{"compound": "beta-CuAlO2", "method": "DFT-r2SCAN", "remark": "doubtful", "hole mass (harmonic mean over directions) [m_e]": 6.121, "experiment": "CuAlO2 (delafossite 3R, R-3m): hole mass 0.6 m_e (single crystal, in the basal plane, 300 K, ARPES)"}
{"compound": "intermetallic NbAg5Zn4", "space_group": "P4/mmm", "method": "HSEsol", "density of states within about 0.2 eV of the Fermi level [states/eV per atom]": 0.329}
{"compound": "V3Co2", "space_group": "C2/c", "method": "MACE-MPA-0 (machine-learned potential)", "volume [Å³/atom]": 12.1}
{"compound": "InGaB2P4", "space_group": "C2", "system": "C2 order", "method": "PET-OMat-S (machine-learned potential)", "volume [Å³/atom]": 17.0}
{"compound": "Mg2CdGeS4", "space_group": "Cm", "method": "DFT (LDA)", "remark": "doubtful: it includes the strain energy of another functional's geometry", "formation energy [eV/atom]": -0.98}
{"compound": "Ag3AsSe4", "space_group": "P-43m", "method": "DFT-PBEsol", "lowest optical phonon at the zone centre (negative if imaginary) [cm⁻¹]": 21.86}
{"compound": "Na6AsPS8", "space_group": "Pm", "system": "+1% uniaxial strain along [001]", "method": "r2SCAN+rVV10", "remark": "doubtful", "mean electron effective mass [m_e]": 1.97}
{"compound": "Cd5HgS3Te3", "space_group": "Cm", "system": "+1.6% biaxial strain in the (001) plane", "method": "DFT-PBEsol", "volume [Å³/atom]": 29.7}